Calculated properties

| formula | space group | case | method | result | expt. |
|---|---|---|---|---|---|
| face-centered cubic Pt | - | - | GFN1-xTB (tight binding) | volume 17.3 Å³ per atom | volume 15.08 Å³/atom (diffraction) |
| triclinic TiSi2GeO8 | P-1 | at 12 GPa | r2SCAN meta-GGA | hole mass (harmonic mean over directions) 1.419 m_e | - |